Computed values

We ran PBE on RuWS₄ in P2₁/c (at a pressure of 5 GPa) and found that its volume is 16 Å3/atom.
When Zn₂MgO₃ in P3m1 ((0001)-plane biaxial strain: -1.2%) is calculated with PET-MAD-S 1.6 (machine-learned potential), the volume is 12 Å3/atom.
We ran PBE on Sn₂Zn₃Ag₃ in Pmm2 and found that its volume is 19 Å3/atom.
We ran PBEsol on NiPd in Pm3̄m and found that its volume is 13 Å3/atom.
We ran PBE+D3 on BiSb₃Se₄Te₂ in Pm and found that its volume is 29 Å3/atom.
We ran PBEsol on ZnCoFeCr in F4̄3m and found that its volume is 12 Å3/atom.
When Ti₂LaNaO₆ in Amm2 is calculated with PBE (remark: doubtful: the cell isn't fully relaxed), the volume is 12 Å3/atom.
When Ti₂BiLiO₆ in R3 ((0001)-plane biaxial strain: +1%) is calculated with r2SCAN, the volume is 12 Å3/atom.
When Cs₂Se₃ in Cmc2₁ is calculated with SevenNet-l3i5 (machine-learned potential) (remark: doubtful: it relaxed to a cell whose proportions differ from the given one's by over 8%), the volume is 41 Å3/atom. As measured, it has a volume of 37.86 Å³/atom (diffraction).
When SnAl2HfO6 in P4/mmm is calculated with PBE, the volume is 10 Å3/atom.
We ran EAM (force field) on MoW₄ in Fmmm ((100)-plane biaxial strain: -1%) and found that its volume is 16 Å3/atom.
When Ga₂Li in P6/mmm is calculated with PBE, the volume is 18 Å3/atom.